AlNi in R-3m, no. 166 / PET-OMAD-S (machine-learned potential) / volume 12 Å³/atom; vs measured: AlNi (Pm-3m): volume 11.96 Å³/atom (diffraction)